Computed values

[r2SCAN shifted to the HSE06 gap] RbScSe₂O₈ (space group P3̄): refractive index at 589 nm (across c) = 1.67, refractive index at 589 nm (along c) = 1.68
[r2SCAN+rVV10 shifted to the HSE06 gap] HoSrTlCl₆ (space group P3̄1c): refractive index at 589 nm (across c) = 1.78, refractive index at 589 nm (along c) = 1.76
[r2SCAN shifted to the HSE06 gap] NbPuO₄ (space group C2/c): refractive index at 589 nm (along b) = 2.28, refractive index at 589 nm (at 63° from c) = 2.31, refractive index at 589 nm (at 22° from a) = 2.45
[r2SCAN shifted to the HSE06 gap] BaEuCN₂Br₂ (space group Cm): refractive index at 589 nm (along b) = 1.79, refractive index at 589 nm (at 21° from c) = 1.79, refractive index at 589 nm (at 14° from a) = 2.00
[r2SCAN+rVV10 shifted to the HSE06 gap] Pb₂CaBr₆ (space group R3̄m): refractive index at 589 nm (across c) = 2.18, refractive index at 589 nm (along c) = 2.12
[r2SCAN shifted to the HSE06 gap] MgWO₄ (magnesium wolframate) (space group I4₁/amd): refractive index at 589 nm (across c) = 1.93, refractive index at 589 nm (along c) = 1.99 [experimental value: MgWO4 (P2/c): refractive index 2.167 (at 1064 nm, greatest principal value, prisms)]
[r2SCAN+U+rVV10 shifted to the HSE06 gap] RbCoIrCl6 (space group C2): refractive index at 589 nm (along c) = 1.82, refractive index at 589 nm (along a) = 1.87, refractive index at 589 nm (along b) = 1.88
[r2SCAN+rVV10 shifted to the HSE06 gap] Na₂TiO₆H₆ (space group R3̄): refractive index at 589 nm (across c) = 1.70, refractive index at 589 nm (along c) = 1.74
[r2SCAN shifted to the HSE06 gap] HfIn₂F₆ (space group P3̄m1): refractive index at 589 nm (across c) = 2.28, refractive index at 589 nm (along c) = 1.67
[r2SCAN+rVV10 shifted to the HSE06 gap] BiAgCaSe₃ (space group P2₁/m): refractive index at 589 nm (at 39° from a) = 3.59, refractive index at 589 nm (along b) = 3.78, refractive index at 589 nm (at 26° from c) = 3.96
[r2SCAN+rVV10 shifted to the HSE06 gap] C₆H₅BrN₂ (space group P2₁/c): refractive index at 589 nm (at 28° from a) = 1.69, refractive index at 589 nm (along b) = 1.98, refractive index at 589 nm (at 57° from c) = 2.11
[r2SCAN shifted to the HSE06 gap] LuRa₂O₃Cl (space group P4/nmm): refractive index at 589 nm (across c) = 1.92, refractive index at 589 nm (along c) = 1.94
[r2SCAN+rVV10 shifted to the HSE06 gap] TiLi₂Cl₆ (space group R3̄): refractive index at 589 nm (across c) = 2.09, refractive index at 589 nm (along c) = 2.07
[r2SCAN+rVV10 shifted to the HSE06 gap] CrKP₂Se₅S₂ (space group C2): refractive index at 589 nm (perpendicular to the ab plane) = 2.48, refractive index at 589 nm (along b) = 2.80, refractive index at 589 nm (along a) = 2.81
[r2SCAN+rVV10 shifted to the HSE06 gap] ScN₂H₅F₂ (space group P2₁/c): refractive index at 589 nm (at 17° from a) = 1.58, refractive index at 589 nm (at 56° from c) = 1.60, refractive index at 589 nm (along b) = 1.60
[r2SCAN shifted to the HSE06 gap] BiOF (bismuthyl fluoride) (space group P2₁/c): refractive index at 589 nm (along c) = 2.08, refractive index at 589 nm (perpendicular to the bc plane) = 2.09, refractive index at 589 nm (along b) = 2.13 [experimental value: BiOF (zavaritskite, P4/nmm): refractive index 2.213 (at 589 nm), refractive index 2.213 (at 589 nm, in the basal plane)]
[r2SCAN shifted to the HSE06 gap] Rb4U3O8(AsO4)2 (space group P21/m): refractive index at 589 nm (along b) = 1.81, refractive index at 589 nm (along c) = 1.84, refractive index at 589 nm (along a) = 1.85
[r2SCAN shifted to the HSE06 gap] OsSr₂LiN₄ (space group P2₁/m): refractive index at 589 nm (nearly perpendicular to the bc plane) = 1.74, refractive index at 589 nm (along b) = 1.71, refractive index at 589 nm (at 9° from c) = 2.25
[r2SCAN+rVV10 shifted to the HSE06 gap] Ba₃AsN (space group C2/m): refractive index at 589 nm (at 39° from c) = 3.36, refractive index at 589 nm (along b) = 3.69, refractive index at 589 nm (at 34° from a) = 3.97
[r2SCAN shifted to the HSE06 gap] LaCuS₂O₈ (space group P3̄m1): refractive index at 589 nm (across c) = 1.68, refractive index at 589 nm (along c) = 1.72
[r2SCAN shifted to the HSE06 gap] RbBe₄B₃O₉ (space group Pnma): refractive index at 589 nm (along a) = 1.57, refractive index at 589 nm (along b) = 1.60, refractive index at 589 nm (along c) = 1.55
[r2SCAN shifted to the HSE06 gap] KAtO₃ (space group R3m): refractive index at 589 nm (across c) = 2.78, refractive index at 589 nm (along c) = 2.40
[r2SCAN+rVV10 shifted to the HSE06 gap] RuCs₅O₄F₂ (space group Amm2): refractive index at 589 nm (along a) = 1.80, refractive index at 589 nm (along b) = 1.79, refractive index at 589 nm (along c) = 1.77
[r2SCAN+rVV10 shifted to the HSE06 gap] AlCaNaCl₆ (space group P312): refractive index at 589 nm (across c) = 1.72, refractive index at 589 nm (along c) = 1.69